Calculated properties

Calculations on K<sub>3</sub>GdSc<sub>2</sub>O<sub>6</sub> (space group C2/m, No. 12) with an estimate of Ce³⁺'s light (PBEsol ΔSCF and a learned potential's force constants) yield an estimated Stokes shift of Ce³⁺ of 0.21 eV and an estimated width of each of Ce³⁺'s two emission bands at 300 K of 203 meV.
With an estimate of Ce³⁺'s light (r2SCAN+U ΔSCF and a learned potential's force constants), we obtain for chalcopyrite CaGeN<sub>2</sub> an estimated Stokes shift of Ce³⁺ of 0.16 eV and an estimated width of each of Ce³⁺'s two emission bands at 300 K of 160 meV.